Task: estimate the DFT (PBEsol) result for ordered TiSi0.75Ge0.25 in Pmmm.
Answer: formation energy -0.59 eV per atom

Task: estimate the DFT (PBEsol) result for L21 TiCo2Sn (under 4.5 GPa pressure) (remark: doubtful).
Answer: density of states within about 0.2 eV of the Fermi level 0.379 states/eV per atom

Q: What does GFN1-xTB (tight binding) give for CuPt-ordered GaP0.5As0.5?
A: The volume is 23.2 Å³ per atom.

Task: estimate the DFT (r2SCAN) result for Cu2PbGeS4 in I-4 (biaxial ε∥ = -2.4%, (001) plane).
Answer: calculated band gap 0.84 eV
Experimentally, unstrained Cu2PbGeS4 (P31) has a band gap of 1.55 eV (powder, diffuse reflectance).

Task: estimate the DFT (PBE) result for Ge2Sb2Te5 in Cm (biaxial ε∥ = +1%, (001) plane) (remark: doubtful: the gap is so narrow that the bands may be crossed or inverted).
Answer: calculated smallest direct gap 0.144 eV
When unstrained Ge2Sb2Te5 (alloy, P-3m1) is measured, the optical gap is 0.5 eV (optical absorption edge).

Task: estimate the SevenNet-l3i5 (machine-learned potential) result for ordered NiGe0.5Si0.5 in P21.
Answer: volume 12.3 Å³ per atom

Task: estimate the DFT (PBEsol) result for BaPbZrNbO6 in P4/nmm.
Answer: volume 13.9 Å³ per atom

Q: What does optB86b-vdW give for cubic perovskite LiWO3 in Pm-3m?
A: The density of states within about 0.2 eV of the Fermi level is 0.204 states/eV per atom.

Task: estimate the DFT (PBE) result for PtCo3Ge2Si2 in Amm2.
Answer: volume 12.9 Å³ per atom

Q: What does SCAN give for wurtzite InAs in P63mc?
A: The volume is 28.2 Å³ per atom.
In experiments on InAs (F-43m), the volume is 27.79 Å³/atom (diffraction).

Task: estimate the PET-OMat-S (machine-learned potential) result for ordered W0.5Mo0.5 in Cmmm (+2% equibiaxial strain in (100), other strain components zero).
Answer: lowest optical phonon at the zone centre (negative if imaginary) 127.5 cm⁻¹

Task: estimate the PET-OMAD-S (machine-learned potential) result for ordered Cd0.5Hg0.5ZrS3 in R32 (biaxial ε∥ = +0.8%, (0001) plane).
Answer: volume 22.0 Å³ per atom

Q: What does rev-vdW-DF2 give for Ge2OF2 in C2/m (remark: doubtful)?
A: The mean electron effective mass is 1.40 electron masses.

Task: estimate the DFT (PBEsol) result for zinc-blende CdO.
Answer: volume 16.3 Å³ per atom
In the lab, CdO (Fm-3m) shows a volume of 12.95 Å³/atom (diffraction).

Q: What does DFT (r2SCAN) give for orthorhombic SrRuO3 (biaxial ε∥ = +2.4%, (100) plane)?
A: The lattice constant a is 5.389 Å, the lattice constant b is 8.039 Å, the lattice constant c is 5.701 Å, the density is 6.365 g/cm³, the mean distance to the nearest neighbour is 2.096 Å and the shortest distance from Ru to its first shell of neighbours is 1.981 Å.
In experiments on SrRuO3 (orthorhombic GdFeO3-type perovskite, Pnma), a = 5.53, b = 5.57, c = 7.85 Å (300 K, Pbnm setting, on the paper's own axes). In experiments on unstrained SrRuO3 (orthorhombic, Pnma), the density is 6.484 g/cm³.

Q: What does r2SCAN+rVV10 give for Se in Pmma (remark: doubtful)?
A: The mean Fermi velocity is 10.23 10⁵ m/s.

Q: What does DFT (PBEsol) give for intermetallic Rh3Co7 in P3m1?
A: The net magnetic moment is 1.23 μB per atom.

Task: estimate the DFT (r2SCAN) result for FeB-type YPt in Pnma (+2.4% uniaxial strain along [001]).
Answer: density of states within about 0.2 eV of the Fermi level 0.597 states/eV per atom, energy relative to the unstrained cell 3.377 meV/atom and uniaxial stress, positive in tension 1.954 GPa

Task: estimate the SevenNet-0 (machine-learned potential) result for the sodium lanthanum zirconium oxide NaLaZr2O6 in Amm2 (remark: without LO-TO splitting).
Answer: highest zone-center phonon frequency 743 cm⁻¹

Task: estimate the DFT (PBEsol) result for the lanthanum aluminum arsenide La2AlAs3 in P-6m2 (under 1.5 GPa pressure).
Answer: volume 24.9 Å³ per atom

Task: estimate the GFN1-xTB (tight binding) result for ordered AlP0.5As0.5 in P3m1 (biaxial ε∥ = -1%, (0001) plane).
Answer: volume 21.2 Å³ per atom

Q: What does PW91 give for wurtzite AlAs?
A: The calculated band gap is 1.70 eV.
Measurements on AlAs (phase not stated) find a band gap of 2.24 eV (4 K).

Task: estimate the TPSS result for WSi2C3 in P3m1.
Answer: calculated band gap 0.00 eV

Q: What does MS2 give for Mg3PtSe2Te2 in Pmmm?
A: The density of states within about 0.2 eV of the Fermi level is 0.314 states/eV per atom.